Simulation summary

LiAg3Rh2O6 (C2/m), +3% uniaxial strain along [001] | DFT (PBE) | near-Fermi-level density of states (DOS, window half-width ≈ 0.4 eV) 0.484 states/eV per atom | spin polarisation in the vicinity of the Fermi level -42.12 % | maximum local spin moment 0.564 Bohr magnetons | energy difference ΔE with respect to the unstrained lattice 4.746 meV/atom | σ (uniaxial, tension positive) 4.191 GPa
Hf₄ZrC₂N₃ (Imm2, No. 44), (001)-plane biaxial strain: +1% | TPSS | near-Fermi-level density of states (DOS, window half-width ≈ 0.2 eV) 0.267 states/eV per atom
NiIn₂ (I4/mmm, No. 139) | DFT (PBE) | crystal density 8.132 g/cm³ | mean distance to the closest neighbouring atom 2.760 Å | length of lattice vector a 3.146 Å | cell length c 11.90 Å | average distance from the Ni site to its 12 nearest neighbors 2.888 Å
Na₂Li₂OTe (R3m, No. 160) | DFT (PBEsol) | mean atomic volume 19.0 Å3/atom
CuGaPCl (Pmm2, No. 25) | PBE+D3(BJ) | crystal density 4.044 g/cm³ | mean distance to the closest neighbouring atom 2.349 Å | length of lattice vector a 3.894 Å | unit-cell edge length b 4.038 Å | cell length c 5.214 Å | average distance from the Ga site to its 8 nearest neighbors 2.647 Å
ordered GaSe₀.₅S₀.₅, ultrathin sheet, strained +2% along both in-plane axes | DFT (PBEsol) | lowest Γ-point phonon frequency excluding acoustic modes (imaginary reported as negative) 60.40 1/cm
rhodochrosite (MnCO3) (R-3c) | r2SCAN meta-GGA | theoretical lowest direct band-gap energy E_dir 3.333 eV
Al₃B₅N₈ (Imm2, No. 44) | r2SCAN meta-GGA | directionally averaged hole effective mass (harmonic mean) 1.414 m₀
InAl3B2N6 (P3m1) | PET-MAD-S 1.6 (machine-learned potential) | elastic stiffness coefficient c11 219.0 GPa | elastic stiffness coefficient c12 243.8 GPa | elastic stiffness coefficient c13 127.9 GPa | elastic stiffness coefficient c33 520.0 GPa | elastic stiffness coefficient c44 79.11 GPa
CoZn (P6/mmm), spins ferromagnetic | WC | near-Fermi-level density of states (DOS, window half-width ≈ 0.4 eV) 0.793 states/eV per atom | spin polarisation in the vicinity of the Fermi level -46.09 % | maximum local spin moment 1.365 Bohr magnetons
Pb₅GeS₄Se₂ (C2/m, No. 12) | DFT (PBE) | crystal density 7.182 g/cm³ | mean distance to the closest neighbouring atom 2.917 Å | length of lattice vector a 21.90 Å | unit-cell edge length b 4.238 Å | cell length c 7.364 Å | β angle of the conventional unit cell 109.3 deg
Pb₂ZrSnO₆ (I4/m, No. 87), under 16 GPa pressure | r2SCAN meta-GGA | electron band mass 0.31 m₀
CdSn₅O₆ (Cm, No. 8) | MACE-MPA-0+D3(BJ) (machine-learned potential) | Voigt–Reuss–Hill shear modulus 16.57 GPa | Young's modulus (Voigt–Reuss–Hill average) 44.72 GPa | Poisson's ratio ν_H in the Hill approximation 0.350
BaAg₅ (P6/mmm, No. 191) | DFT (PBEsol) (remark: without LO-TO splitting) | highest-frequency Γ mode without LO–TO splitting 170 1/cm
Ga₅AlP₅As (Cm, No. 8) | GFN1-xTB (tight binding) | lowest Γ-point phonon frequency excluding acoustic modes (imaginary reported as negative) 52.66 1/cm
Ca3PCl3 (Pm-3m) | DFT (PBEsol) | lowest Γ-point phonon frequency excluding acoustic modes (imaginary reported as negative) 67.82 1/cm | mean electronic dielectric constant ε_∞ 4.656 | directionally averaged long-wavelength refractive index 2.158 | optical anisotropy Δn (n_e − n_o) 0.000
ScAu2NiO4 (P-3m1) | MACE-MPA-0 (machine-learned potential) (remark: not the ground state; without LO-TO splitting) | highest-frequency Γ mode without LO–TO splitting 609 1/cm
MAX-phase Nb₂CGe | LDA (VWN) | theoretical band gap E_g 0.00 eV; vs measured: band gap = 0 eV (a metal, no gap)
HfMoO₅ (I4mm, No. 107), lattice parameters set to VMoO₅ values | DFT (PBEsol) | theoretical lowest direct band-gap energy E_dir 1.012 eV
Sc₂InAl₂N₅ (C2/m, No. 12) | DFT (PBEsol) (remark: doubtful) | directionally averaged hole effective mass (harmonic mean) 0.690 m₀
Cd2AsBr (P3m1) | DFT-LDA | mean atomic volume 28.7 Å3/atom
fcc Cu | rVV10 | mean atomic volume 12.2 Å3/atom; vs measured: volume = 11.49 Å³/atom (180 K, diffraction)
MgZnSn₂O₆ (R3, No. 146), (0001)-plane biaxial strain: +1.2% | rigid-ion Morse (force field) | mean atomic volume 11.5 Å3/atom
TiPt₄Al (F-43m, No. 216) | MACE-MPA-0 (machine-learned potential) | ΔH_f -0.37 eV/atom
PtSn3S5Se3 (Pm) | PBE+D3(BJ) | crystal density 5.888 g/cm³ | mean distance to the closest neighbouring atom 2.542 Å | length of lattice vector a 6.407 Å | unit-cell edge length b 3.705 Å | cell length c 11.27 Å | β angle of the conventional unit cell 90.12 deg
CuSbPCl (P3m1, No. 156) | GW (G0W0 from PBE) | theoretical band gap E_g 0.60 eV
V₂TiMoO₈ (Cmmm, No. 65) | SevenNet-0 (machine-learned potential) (remark: without LO-TO splitting) | highest-frequency Γ mode without LO–TO splitting 666 1/cm
LiVBr₄ (I4₁md, No. 109) | revPBE | magnetization M 0.33 μ_B/atom
BiNiO₃ (R3c, No. 161), non-spin-polarized | DFT-LDA | ΔE relative to the ferromagnetic (FM) start 3.30 meV per Ni atom
TlSbO₃ (R-3, No. 148), lattice parameters set to KSbO₃ values | r2SCAN meta-GGA | theoretical band gap E_g 1.94 eV
BaPbZr2O6 (P4/mmm) | SevenNet-l3i5 (machine-learned potential) | lowest Γ-point phonon frequency excluding acoustic modes (imaginary reported as negative) -108.1 1/cm
InAu₃O₂ (Pmma, No. 51), +1.5% strain applied along the [001] axis | r2SCAN meta-GGA | mean atomic volume 19.4 Å3/atom